Simulation summary

Within HSE, cubic SnV$_{2}$O$_{7}$ in No. 205 is found to have a highest vibration at Γ, without the longitudinal shift, in HSE06 of 1082 cm⁻¹, a strength of the strongest infrared line in HSE06 of 8013 km/mol per formula unit, a strength per volume of all the infrared lines in HSE06 of 81.03 km/mol per Å³, a share of the strongest infrared line in the strength of all, in HSE06 of 59 % and a frequency of the strongest infrared line in HSE06 of 903 cm⁻¹.
AgGaSnSe4 in I-4 was studied in HSE, where its highest vibration at Γ, without the longitudinal shift, in HSE06 equals 249 cm⁻¹, its strength of the strongest infrared line in HSE06 equals 392 km/mol per formula unit, its strength per volume of all the infrared lines in HSE06 equals 5.65 km/mol per Å³, its share of the strongest infrared line in the strength of all, in HSE06 equals 36 % and its frequency of the strongest infrared line in HSE06 equals 229 cm⁻¹.
tetragonal Ag$_{2}$HgSiSe$_{4}$ in No. 121 was studied in HSE, where its highest vibration at Γ, without the longitudinal shift, in HSE06 equals 416 cm⁻¹.
Within HSE, tetragonal Ca$_{2}$HgZnS$_{4}$ in No. 121 is found to have a highest vibration at Γ, without the longitudinal shift, in HSE06 of 294 cm⁻¹, a strength of the strongest infrared line in HSE06 of 1068 km/mol per formula unit, a strength per volume of all the infrared lines in HSE06 of 12.74 km/mol per Å³, a share of the strongest infrared line in the strength of all, in HSE06 of 39 % and a frequency of the strongest infrared line in HSE06 of 221 cm⁻¹.
Within HSE, trigonal SrPa$_{2}$O$_{6}$ in No. 164 is found to have a highest vibration at Γ, without the longitudinal shift, in HSE06 of 749 cm⁻¹, a strength of the strongest infrared line in HSE06 of 5390 km/mol per formula unit, a strength per volume of all the infrared lines in HSE06 of 74.75 km/mol per Å³, a share of the strongest infrared line in the strength of all, in HSE06 of 58 % and a frequency of the strongest infrared line in HSE06 of 272 cm⁻¹.
Within HSE, orthorhombic MgCrVO$_{4}$ in No. 74 is found to have a highest vibration at Γ, without the longitudinal shift, in HSE06 of 688 cm⁻¹.
tetragonal BaCu$_{2}$O$_{4}$ in No. 88 was studied in HSE, where its highest vibration at Γ, without the longitudinal shift, in HSE06 equals 671 cm⁻¹, its strength of the strongest infrared line in HSE06 equals 1339 km/mol per formula unit, its strength per volume of all the infrared lines in HSE06 equals 39.48 km/mol per Å³, its share of the strongest infrared line in the strength of all, in HSE06 equals 37 % and its frequency of the strongest infrared line in HSE06 equals 638 cm⁻¹.
Within HSE, rhombohedral Pb$_{4}$SnS$_{5}$ in No. 166 is found to have a highest vibration at Γ, without the longitudinal shift, in HSE06 of 240 cm⁻¹.
monoclinic Cd$_{3}$I$_{2}$ in No. 12 was studied in HSE, where its highest vibration at Γ, without the longitudinal shift, in HSE06 equals 191 cm⁻¹, its scattering efficiency of the strongest Raman line above 50 cm⁻¹ in HSE06 equals 8946.8 10⁻⁹ per cm and steradian, its scattering efficiency of all the Raman lines above 50 cm⁻¹, longitudinal ones aside, in HSE06 equals 16815.5 10⁻⁹ per cm and steradian, its share of the strongest Raman line in the spectrum's area, in HSE06 equals 53 % and its frequency of the strongest Raman line in HSE06 equals 69 cm⁻¹.
rhombohedral perovskite lanthanum cobaltate was studied in HSE, where its highest vibration at Γ, without the longitudinal shift, in HSE06 equals 741 cm⁻¹, its strength of the strongest infrared line in HSE06 equals 1176 km/mol per formula unit, its strength per volume of all the infrared lines in HSE06 equals 98.88 km/mol per Å³ and its share of the strongest infrared line in the strength of all, in HSE06 equals 22 %. Measurements on LaCoO3 (R-3c) find a highest zone-centre phonon of 677 cm⁻¹ (Raman).
Within HSE06+D3, rhombohedral AuSiP in No. 160 is found to have a highest vibration at Γ, without the longitudinal shift, in HSE06 of 585 cm⁻¹, a scattering efficiency of the strongest Raman line above 50 cm⁻¹ in HSE06 of 650.1 10⁻⁹ per cm and steradian, a share of the strongest Raman line in the spectrum's area, in HSE06 of 35 % and a scattering efficiency of all the Raman lines above 50 cm⁻¹, longitudinal ones aside, in HSE06 of 1873.7 10⁻⁹ per cm and steradian.
Within HSE06+D3, BeI2 in Ibam is found to have a highest vibration at Γ, without the longitudinal shift, in HSE06 of 517 cm⁻¹, a share of the strongest infrared line in the strength of all, in HSE06 of 60 %, a strength of the strongest infrared line in HSE06 of 580 km/mol per formula unit, a strength per volume of all the infrared lines in HSE06 of 10.10 km/mol per Å³ and a frequency of the strongest infrared line in HSE06 of 401 cm⁻¹.
Within HSE, tetragonal Cu$_{2}$AlBSe$_{4}$ in No. 82 is found to have a highest vibration at Γ, without the longitudinal shift, in HSE06 of 568 cm⁻¹, a strength of the strongest infrared line in HSE06 of 658 km/mol per formula unit, a strength per volume of all the infrared lines in HSE06 of 12.45 km/mol per Å³, a share of the strongest infrared line in the strength of all, in HSE06 of 34 % and a frequency of the strongest infrared line in HSE06 of 568 cm⁻¹.
Within HSE, Ba2CuO2Cl in R-3m is found to have a highest vibration at Γ, without the longitudinal shift, in HSE06 of 635 cm⁻¹, a scattering efficiency of the strongest Raman line above 50 cm⁻¹ in HSE06 of 167.3 10⁻⁹ per cm and steradian, a scattering efficiency of all the Raman lines above 50 cm⁻¹, longitudinal ones aside, in HSE06 of 181.1 10⁻⁹ per cm and steradian, a share of the strongest Raman line in the spectrum's area, in HSE06 of 92 % and a frequency of the strongest Raman line in HSE06 of 249 cm⁻¹.
Within HSE06+D3, orthorhombic lithium orthothioborate in No. 62 is found to have a highest vibration at Γ, without the longitudinal shift, in HSE06 of 893 cm⁻¹, a scattering efficiency of the strongest Raman line above 50 cm⁻¹ in HSE06 of 109.8 10⁻⁹ per cm and steradian, a share of the strongest Raman line in the spectrum's area, in HSE06 of 19 % and a scattering efficiency of all the Raman lines above 50 cm⁻¹, longitudinal ones aside, in HSE06 of 576.0 10⁻⁹ per cm and steradian.
cubic Ga$_{7}$AlSb$_{8}$ in No. 216 was studied in HSE, where its highest vibration at Γ, without the longitudinal shift, in HSE06 equals 322 cm⁻¹, its strength of the strongest infrared line in HSE06 equals 1519 km/mol per formula unit, its strength per volume of all the infrared lines in HSE06 equals 4.32 km/mol per Å³, its share of the strongest infrared line in the strength of all, in HSE06 equals 76 % and its frequency of the strongest infrared line in HSE06 equals 223 cm⁻¹.
orthorhombic dinitrogen oxide in No. 62 was studied in HSE06+D3 (remark: relaxed again to an a axis 7% longer than its try's), where its highest vibration at Γ, without the longitudinal shift, in HSE06 equals 2397 cm⁻¹, its scattering efficiency of the strongest Raman line above 50 cm⁻¹ in HSE06 equals 309.6 10⁻⁹ per cm and steradian, its share of the strongest Raman line in the spectrum's area, in HSE06 equals 49 % and its scattering efficiency of all the Raman lines above 50 cm⁻¹, longitudinal ones aside, in HSE06 equals 629.8 10⁻⁹ per cm and steradian.
Within HSE, rhombohedral AgScS$_{2}$ in No. 160 is found to have a highest vibration at Γ, without the longitudinal shift, in HSE06 of 368 cm⁻¹, a scattering efficiency of the strongest Raman line above 50 cm⁻¹ in HSE06 of 431.8 10⁻⁹ per cm and steradian, a scattering efficiency of all the Raman lines above 50 cm⁻¹, longitudinal ones aside, in HSE06 of 858.0 10⁻⁹ per cm and steradian, a share of the strongest Raman line in the spectrum's area, in HSE06 of 50 % and a frequency of the strongest Raman line in HSE06 of 199 cm⁻¹.
Within HSE, monoclinic Li$_{4}$Ni$_{3}$Ti$_{3}$Sb$_{2}$O$_{16}$ in No. 8 is found to have a highest vibration at Γ, without the longitudinal shift, in HSE06 of 786 cm⁻¹, a scattering efficiency of the strongest Raman line above 50 cm⁻¹ in HSE06 of 84.4 10⁻⁹ per cm and steradian, a scattering efficiency of all the Raman lines above 50 cm⁻¹, longitudinal ones aside, in HSE06 of 801.5 10⁻⁹ per cm and steradian and a share of the strongest Raman line in the spectrum's area, in HSE06 of 11 %.
Within HSE06+D3, rhombohedral CNI in No. 160 is found to have a highest vibration at Γ, without the longitudinal shift, in HSE06 of 2273 cm⁻¹. Experiment gives it a highest zone-centre phonon of 2172 cm⁻¹ (78 K, Raman).
CuV2O6 in P-1 was studied in HSE (remark: relaxed again to a volume 8% larger than its try's), where its highest vibration at Γ, without the longitudinal shift, in HSE06 equals 1041 cm⁻¹, its strength of the strongest infrared line in HSE06 equals 2847 km/mol per formula unit, its strength per volume of all the infrared lines in HSE06 equals 84.02 km/mol per Å³ and its share of the strongest infrared line in the strength of all, in HSE06 equals 29 %.
Within HSE, orthorhombic InAl$_{2}$N$_{3}$ in No. 36 is found to have a highest vibration at Γ, without the longitudinal shift, in HSE06 of 728 cm⁻¹, a scattering efficiency of the strongest Raman line above 50 cm⁻¹ in HSE06 of 92.3 10⁻⁹ per cm and steradian, a scattering efficiency of all the Raman lines above 50 cm⁻¹, longitudinal ones aside, in HSE06 of 424.7 10⁻⁹ per cm and steradian and a share of the strongest Raman line in the spectrum's area, in HSE06 of 22 %.
cubic Cu$_{5}$FeO$_{8}$ in No. 216 was studied in HSE, where its highest vibration at Γ, without the longitudinal shift, in HSE06 equals 675 cm⁻¹, its strength of the strongest infrared line in HSE06 equals 7493 km/mol per formula unit, its strength per volume of all the infrared lines in HSE06 equals 72.34 km/mol per Å³, its share of the strongest infrared line in the strength of all, in HSE06 equals 74 % and its frequency of the strongest infrared line in HSE06 equals 414 cm⁻¹.
orthorhombic magnesium dibromide in No. 72 was studied in HSE06+D3, where its highest vibration at Γ, without the longitudinal shift, in HSE06 equals 366 cm⁻¹, its share of the strongest infrared line in the strength of all, in HSE06 equals 47 %, its strength of the strongest infrared line in HSE06 equals 245 km/mol per formula unit, its strength per volume of all the infrared lines in HSE06 equals 5.75 km/mol per Å³ and its frequency of the strongest infrared line in HSE06 equals 292 cm⁻¹.
Within HSE, rhombohedral CuGePS in No. 160 is found to have a highest vibration at Γ, without the longitudinal shift, in HSE06 of 426 cm⁻¹, a strength of the strongest infrared line in HSE06 of 383 km/mol per formula unit, a strength per volume of all the infrared lines in HSE06 of 9.60 km/mol per Å³, a share of the strongest infrared line in the strength of all, in HSE06 of 53 % and a frequency of the strongest infrared line in HSE06 of 361 cm⁻¹.
Within HSE, tetragonal Cd$_{2}$OSe in No. 122 is found to have a highest vibration at Γ, without the longitudinal shift, in HSE06 of 422 cm⁻¹, a strength of the strongest infrared line in HSE06 of 948 km/mol per formula unit, a strength per volume of all the infrared lines in HSE06 of 21.89 km/mol per Å³, a share of the strongest infrared line in the strength of all, in HSE06 of 50 % and a frequency of the strongest infrared line in HSE06 of 367 cm⁻¹.
monoclinic Sr$_{2}$La$_{2}$Cr$_{3}$MoO$_{12}$ in No. 12 was studied in HSE, where its highest vibration at Γ, without the longitudinal shift, in HSE06 equals 832 cm⁻¹, its strength of the strongest infrared line in HSE06 equals 3145 km/mol per formula unit, its strength per volume of all the infrared lines in HSE06 equals 97.83 km/mol per Å³ and its share of the strongest infrared line in the strength of all, in HSE06 equals 14 %.
MgFeCr4O8 in F-43m was studied in HSE, where its highest vibration at Γ, without the longitudinal shift, in HSE06 equals 695 cm⁻¹, its strength of the strongest infrared line in HSE06 equals 6012 km/mol per formula unit, its strength per volume of all the infrared lines in HSE06 equals 68.99 km/mol per Å³, its share of the strongest infrared line in the strength of all, in HSE06 equals 60 % and its frequency of the strongest infrared line in HSE06 equals 468 cm⁻¹.
Within HSE, alpha-beryllium monoxide is found to have a highest vibration at Γ, without the longitudinal shift, in HSE06 of 898 cm⁻¹, a strength of the strongest infrared line in HSE06 of 1106 km/mol per formula unit, a strength per volume of all the infrared lines in HSE06 of 124.57 km/mol per Å³, a share of the strongest infrared line in the strength of all, in HSE06 of 65 % and a frequency of the strongest infrared line in HSE06 of 742 cm⁻¹. In experiments on it, the highest zone-centre phonon is 1097 cm⁻¹ (bromellite, Raman).
orthorhombic LaTeCl in No. 62 was studied in HSE, where its highest vibration at Γ, without the longitudinal shift, in HSE06 equals 197 cm⁻¹, its scattering efficiency of the strongest Raman line above 50 cm⁻¹ in HSE06 equals 348.2 10⁻⁹ per cm and steradian, its scattering efficiency of all the Raman lines above 50 cm⁻¹, longitudinal ones aside, in HSE06 equals 1555.5 10⁻⁹ per cm and steradian and its share of the strongest Raman line in the spectrum's area, in HSE06 equals 22 %.
karrooite (magnesium dititanate) in No. 63 was studied in HSE, where its highest vibration at Γ, without the longitudinal shift, in HSE06 equals 801 cm⁻¹, its strength of the strongest infrared line in HSE06 equals 3256 km/mol per formula unit, its strength per volume of all the infrared lines in HSE06 equals 123.49 km/mol per Å³, its share of the strongest infrared line in the strength of all, in HSE06 equals 29 % and its frequency of the strongest infrared line in HSE06 equals 416 cm⁻¹. In experiments on it, the highest zone-centre phonon is 784 cm⁻¹ (at room temperature, by Raman spectroscopy, on a powder).
Within HSE, rhombohedral bismuth scandium oxide in No. 161 is found to have a highest vibration at Γ, without the longitudinal shift, in HSE06 of 680 cm⁻¹, a strength of the strongest infrared line in HSE06 of 1341 km/mol per formula unit, a strength per volume of all the infrared lines in HSE06 of 79.52 km/mol per Å³ and a share of the strongest infrared line in the strength of all, in HSE06 of 24 %.